Simulation summary

1. K₃H₂F (Immm), oxygen dopant on a fluorine site, substituted fraction x = 1/5: HISS (remark: doubtful) calculated maximum gap around the Fermi energy 3.075 eV
2. Ni₆In₂N (Fm3̄m), neutral nitrogen monovacancy, 36 atoms per supercell: hybrid DFT (HSE06) (remark: doubtful: the average over energy may be far from the value at the Fermi level itself, and can even change the other way) density of states N(E) averaged over approximately EF ± 0.4 eV 0.366 states/eV per atom
3. Na₃LaCl₆(101̄0) surface (R3̄), thickness t = 8.1 Å: HSE12s (remark: doubtful: it includes the strain energy of another functional's geometry) surface formation energy 0.18 J/m2
4. La₂MoO₆ (P2₁/c), neutral oxygen monovacancy (site 3 of 3), 36 atoms per supercell: HSEsol (remark: doubtful: a label or description may not fit the structure that was computed) calculated maximum gap around the Fermi energy 2.264 eV, calculated E_gap (HOMO-LUMO) 1.520 eV, net μ_spin per cell 2 μ_B, maximum spin magnetic moment on a single atom 0.500 μ_B; vs experimental value: undoped La2MoO6 (I-42m): band gap 3.65 eV (powder, absorption edge from reflection spectrum)